Compound	Space group	Case	Theory	Remark	Result	experimental value
trigonal Ba2 Sb2 Sr1	P-3m1, trigonal	-	HSE12s	-	calculated largest eigenvalue gap in the neighborhood of the Fermi level 0.712 eV; calculated HOMO-LUMO energy gap ΔEHL 0.712 eV	-
C-type scandia	-	yttrium replacing scandium (YSc) (site 2 of 2), 1 in 16	HISS	-	calculated largest eigenvalue gap in the neighborhood of the Fermi level 6.670 eV; calculated HOMO-LUMO energy gap ΔEHL 6.670 eV	undoped Sc2O3 (Ia-3): band gap = 5.9 eV (single crystal)
trigonal Hf1 S2 Se8 Sn4	P3m1, trigonal	phosphorus replacing sulfur (PS) (site 2 of 2), 12.5% P	CAM-B3LYP	doubtful	calculated largest eigenvalue gap in the neighborhood of the Fermi level 2.483 eV	-
kesterite copper zinc germanium sulfide	-	-	DFT (PBEsol)	-	calculated largest eigenvalue gap in the neighborhood of the Fermi level 0.602 eV; calculated HOMO-LUMO energy gap ΔEHL 0.602 eV	band gap = 2.25 eV (single crystal, spectroscopic ellipsometry at room temperature)
monoclinic Ba5 Sb4	P21/c, monoclinic	-	hybrid DFT (HSE06)	-	calculated largest eigenvalue gap in the neighborhood of the Fermi level 0.681 eV; calculated HOMO-LUMO energy gap ΔEHL 0.681 eV	-
GeS	P21/m	Pb substituting for Ge, 6.25% Pb	B3LYP	doubtful: the cells may differ in a second way, such as a distortion that only some of them made, so their differences needn't come from the stated change	calculated largest eigenvalue gap in the neighborhood of the Fermi level 1.630 eV; calculated HOMO-LUMO energy gap ΔEHL 1.630 eV	undoped GeS (Pnma): band gap = 1.65 eV
monoclinic Ge5 Se2 Sn3 Te6	Cm, monoclinic	neutral tin vacancy defect (VSn) (site 3 of 3), 48-atom cell	hybrid DFT (HSE06)	-	calculated largest eigenvalue gap in the neighborhood of the Fermi level 0.621 eV; calculated HOMO-LUMO energy gap ΔEHL 0.000 eV	-
triclinic In2 O5 Si1	P-1, triclinic	neutral oxygen vacancy defect (VO) (site 9 of 10), 32-atom cell	GW (G₀W₀@r2SCAN)	-	calculated largest eigenvalue gap in the neighborhood of the Fermi level 3.909 eV; calculated HOMO-LUMO energy gap ΔEHL 3.909 eV	-
monoclinic zinc tungstate	-	copper replacing tungsten (CuW), 1 in 4	hybrid DFT (HSE06)	-	calculated largest eigenvalue gap in the neighborhood of the Fermi level 1.743 eV; calculated HOMO-LUMO energy gap ΔEHL 1.360 eV; cell spin magnetic moment 3 Bohr magnetons; largest atomic spin magnetic moment 0.976 Bohr magnetons	-
trigonal Mg2SiO4 (magnesium orthosilicate)	P-3m1, trigonal	-	HSE06+SOC	-	calculated largest eigenvalue gap in the neighborhood of the Fermi level 6.713 eV; calculated HOMO-LUMO energy gap ΔEHL 6.713 eV	Mg2SiO4 (Pnma): optical gap = 8.4 eV (optical absorption and reflectivity)
monoclinic Al1 Cl1 S1	C2/m, monoclinic	tellurium replacing sulfur (TeS), 1 in 12	TASK	-	calculated largest eigenvalue gap in the neighborhood of the Fermi level 4.944 eV; calculated HOMO-LUMO energy gap ΔEHL 4.944 eV	-
orthorhombic Mo1 O6 Te1 Zn1	P21212, orthorhombic	tantalum replacing molybdenum (TaMo), 1 in 4	HSE06+D3(BJ)	-	calculated largest eigenvalue gap in the neighborhood of the Fermi level 2.525 eV; calculated HOMO-LUMO energy gap ΔEHL 0.924 eV; cell spin magnetic moment 1 Bohr magnetons; largest atomic spin magnetic moment 0.203 Bohr magnetons	-
tetragonal Ga1 In3 P4	P-4m2, tetragonal	-	hybrid DFT (HSE06)	-	calculated largest eigenvalue gap in the neighborhood of the Fermi level 1.542 eV; calculated HOMO-LUMO energy gap ΔEHL 1.542 eV	In0.75Ga0.25P (P63mc): band gap = 1.6 eV (nanostructure, 10 K, photoluminescence assigned to band-to-band emission)
monoclinic Ag2 In2 Se6 Si1	Cc, monoclinic	-	DD-r2SCANH	-	calculated largest eigenvalue gap in the neighborhood of the Fermi level 1.842 eV; calculated HOMO-LUMO energy gap ΔEHL 1.842 eV	band gap = 1.76 eV (100 K, optical absorption edge)
monoclinic Ag1 Cl3 Na2	C2/m, monoclinic	-	DFT (LDA)	-	calculated largest eigenvalue gap in the neighborhood of the Fermi level 2.351 eV; calculated HOMO-LUMO energy gap ΔEHL 2.351 eV	-
CaTl2O4	Cmcm	-	hybrid DFT (HSE06)	-	calculated largest eigenvalue gap in the neighborhood of the Fermi level 1.033 eV; calculated HOMO-LUMO energy gap ΔEHL 1.033 eV	-
tetragonal Br2 Cl4 Fr2 Po1	I4/mmm, tetragonal	-	B1WC	-	calculated largest eigenvalue gap in the neighborhood of the Fermi level 3.825 eV; calculated HOMO-LUMO energy gap ΔEHL 3.825 eV	-
monoclinic ZnMoO4 (zinc molybdate)	P2/c, monoclinic	selenium replacing molybdenum (SeMo), 1 in 4	hybrid DFT (HSE06)	-	calculated largest eigenvalue gap in the neighborhood of the Fermi level 3.376 eV; calculated HOMO-LUMO energy gap ΔEHL 3.376 eV	undoped ZnMoO4 (wolframite, P2/c): band gap = 3.22 eV
monoclinic Al2 As1 In2 Sb3	C2, monoclinic	-	r2SCAN+rVV10+SOC	-	calculated largest eigenvalue gap in the neighborhood of the Fermi level 0.638 eV; calculated HOMO-LUMO energy gap ΔEHL 0.638 eV	-
triclinic Al1 In5 P4 Sb2	P1, triclinic	germanium replacing indium (GeIn) (site 1 of 5), 1 in 20	hybrid DFT (HSE06)	-	calculated largest eigenvalue gap in the neighborhood of the Fermi level 0.639 eV; calculated HOMO-LUMO energy gap ΔEHL 0.000 eV	-
monoclinic lanthanum tantalate	P21/c, monoclinic	lead replacing tantalum (PbTa), 12.5% Pb	r2SCANh	-	calculated largest eigenvalue gap in the neighborhood of the Fermi level 2.525 eV; calculated HOMO-LUMO energy gap ΔEHL 1.596 eV; cell spin magnetic moment 1 Bohr magnetons; largest atomic spin magnetic moment 0.488 Bohr magnetons	-
monoclinic C1 N4 Si2	Pc, monoclinic	lithium replacing silicon (LiSi), 1 in 8	hybrid DFT (HSE06)	doubtful: the cell isn't fully relaxed	calculated largest eigenvalue gap in the neighborhood of the Fermi level 3.738 eV; calculated HOMO-LUMO energy gap ΔEHL 1.421 eV; cell spin magnetic moment 3 Bohr magnetons; largest atomic spin magnetic moment 0.582 Bohr magnetons	-
chalcopyrite cadmium germanium arsenide	I-42d, tetragonal	manganese replacing cadmium (MnCd), 1 in 8	hybrid DFT (HSE06)	-	calculated largest eigenvalue gap in the neighborhood of the Fermi level 0.473 eV; calculated HOMO-LUMO energy gap ΔEHL 0.473 eV; cell spin magnetic moment 5 Bohr magnetons; largest atomic spin magnetic moment 4.418 Bohr magnetons	undoped CdGeAs2 (chalcopyrite, I-42d): band gap = 0.53 eV (298 K)
ZnHfN2	I-42d	neutral N vacancy, 32-atom cell	hybrid DFT (HSE06)	-	calculated largest eigenvalue gap in the neighborhood of the Fermi level 1.315 eV; calculated HOMO-LUMO energy gap ΔEHL 0.491 eV; cell spin magnetic moment 1 Bohr magnetons; largest atomic spin magnetic moment 0.051 Bohr magnetons	-